First-principles data

Sr2ScSbO6 (I4/m), +1.6% biaxial strain in the (110) plane, other dimensions held
functional: DFT (r2SCAN)
E_strain: 7.902 meV atom⁻¹
average in-plane stress (tensile positive): 5.818 GPa

TiSi4C5 (No. 82)
functional: DFT (r2SCAN)
V/N: 10.9 Å3/atom

ThCdK2Te2S2 (No. 10)
functional: DFT (r2SCAN)
Te–neighbour distance averaged over the 3 closest atoms: 3.006 Å
S–neighbour distance averaged over the 3 closest atoms: 2.978 Å

ordered AuInSe0.5S1.5 (No. 8)
functional: DFT (LDA)
remark: doubtful
orientationally averaged effective hole mass (harmonic average): 0.763 mₑ

rock-salt PbSe (Fm-3m), +2.4% biaxial strain in the (110) plane, other dimensions held
functional: DFT (PBEsol)
E_strain: 11.91 meV atom⁻¹
average in-plane stress (tensile positive): 2.685 GPa

α-B (R-3m)
functional: DFT (r2SCAN)
remark: without LO-TO splitting
maximum zone-center phonon frequency (no LO-TO splitting): 1190 1/cm

ordered In0.75Al0.25Sb0.75As0.25 (No. 8), uniaxial strain ε = -0.5% along [100]
functional: mBJ
calculated lowest direct band-gap energy E_dir: 0.673 eV

ordered KSrAs0.5P0.5 (No. 115)
functional: PET-OMat-S (machine-learned potential)
lowest ω_opt(Γ) (< 0 if imaginary): 64.50 1/cm

Pd2ScY (No. 225)
functional: vdW-DF3-opt2
calculated band gap: 0.00 eV

Ga4Ni4ScMgLa2 (No. 12)
functional: HSE12s
V/N: 18.4 Å3/atom

AgCuGeS2Te (No. 8), +3% biaxial strain parallel to (010)
functional: PET-MAD-S 1.6 (machine-learned potential)
E_strain: 12.79 meV atom⁻¹
average in-plane stress (tensile positive): 2.941 GPa

Al2Ga2N3As (No. 35)
functional: PET-OMAD-S (machine-learned potential)
formation energy: -0.57 eV/atom

TaFeCoPb (F-43m)
functional: hybrid DFT (HSE06)
V/N: 15.5 Å3/atom

WMoVCrC2 (P4mm)
functional: DFT (r2SCAN)
V/N: 11.0 Å3/atom

Zn2HgSe3 (No. 9)
functional: Stillinger-Weber (force field)
incompressibility: 61 GPa

Ca2Ni3 (P-3m1)
functional: hybrid DFT (HSE06)
V/N: 22.4 Å3/atom

SnInCu (No. 166)
functional: r2SCAN+D3(BJ)-ATM
near-Fermi-level density of states (DOS, window half-width ≈ 0.2 eV): 0.347 states/eV per atom

Sc2CrN3 (I4/mmm)
functional: r2SCAN+SOC
remark: not the ground state
magnetic moment: 0.50 μB per atom

NbYO4 (No. 65)
functional: MVS
m_e*: 0.90 mₑ

B2AsSb (No. 160), lattice fixed to that of B2PSb
functional: PET-OMAD-S (machine-learned potential)
remark: without LO-TO splitting
maximum zone-center phonon frequency (no LO-TO splitting): 734 1/cm

Al2GaP2As (No. 44)
functional: HSEsol
calculated band gap: 2.04 eV

SiZr2TiO8 (No. 35)
functional: hybrid DFT (HSE06)
calculated lowest direct band-gap energy E_dir: 3.865 eV

Al2CaO4 (No. 11), uniaxial strain ε = +1.2% along [100]
functional: r2SCAN-L
calculated lowest direct band-gap energy E_dir: 5.496 eV

IrMo3Nb4 (No. 47)
functional: MACE-MPA-0 (machine-learned potential)
incompressibility: 250 GPa

RuHfBaAs2 (No. 119), lattice fixed to that of BaTaRuAs2
functional: optB86b-vdW
near-Fermi-level density of states (DOS, window half-width ≈ 0.2 eV): 0.526 states/eV per atom

GaAuTi (No. 216)
functional: DFT (PBEsol)
V/N: 18.2 Å3/atom

MnSiO3 (No. 51)
functional: PBEsol+SOC
remark: not the ground state
maximum local spin moment: 4.433 μ_B
max. abs. orbital moment on a single atom: 0.001 μ_B

ScAlPAs (P3m1)
functional: WC
orientationally averaged effective hole mass (harmonic average): 0.390 mₑ

TaRu (Cmmm)
functional: DFT (r2SCAN)
unit cell dimension a: 6.117 Å
unit-cell edge length b: 6.781 Å
cell parameter along the c axis: 3.033 Å
crystallographic density D_x: 14.89 g/cm3
mean nearest-neighbour (NN) spacing: 2.703 Å
observed: TaRu (L1_0, P4/mmm): density = 14.83 g/cm³

AlCuNi2 (No. 123)
functional: RPA@r2SCAN
formation energy: -0.35 eV/atom
observed: AlCuNi2 (alloy, Pm-3m): formation enthalpy = -155.6 kJ/mol, or -0.4032 eV/atom (high-temperature direct reaction calorimetry)

AgY2Mg (No. 225)
functional: DFT (r2SCAN)
remark: without LO-TO splitting
maximum zone-center phonon frequency (no LO-TO splitting): 232 1/cm

ordered In0.75Ga0.25Sb0.25As0.75 (No. 156)
functional: DFT (PBEsol)
remark: without LO-TO splitting
maximum zone-center phonon frequency (no LO-TO splitting): 233 1/cm